First-principles data

Compound & Space group & Theory & Result & lab value \\
\hline
Cd2Se3Sn & R3m & DFT (LDA) & formation energy -0.47 eV per atom & - \\
PSiTc & C2/m & DFT (r2SCAN) & volume 14.0 Å³ per atom & - \\
NbSiTc2 & Fm-3m & DFT (LDA) & reflectance at 58.4 nm by TDDFT 29.8 %; reflectance at 30.4 nm by TDDFT 1.28 %; depth of absorption at 58.4 nm by TDDFT 7.2 nm; depth of absorption at 30.4 nm by TDDFT 10.8 nm & - \\
AuIn2 & Fm-3m & DFT-PBEsol & resistivity at 300 K of a square wire 8 nm wide 19.0 μΩ cm & - \\
In3IBr2 & Cmcm & r2SCAN+rVV10 & formation energy -0.66 eV per atom & - \\
As2BaCdSn & Cmc2_1 & hybrid DFT (HSE06) & theoretical band gap 0.84 eV & - \\
GaNaTe2 & I4/mcm & a calculation of effective masses (r2SCAN on HSE06+D3's structure, without spin-orbit coupling) & hole mass in the lightest direction 0.38 mₑ; hole mass in the heaviest direction 1.11 mₑ; holes' distance to the next band at their edge 0.44 eV; electrons' least distance to the next band, among the states near their edge 2.96 eV; holes' least distance to the next band, among the states near their edge 0.18 eV; mean mass of the heavier carrier in r2SCAN 0.49 mₑ & - \\
Ca3Co2O6 & C2/m & DFT (r2SCAN) & magnetic moment 0.00 μB per atom & Ca3Co2O6 (Ca3Co2O6-type chain structure, R-3c): saturation moment per atom = 0.4364 μB (magnetization) \\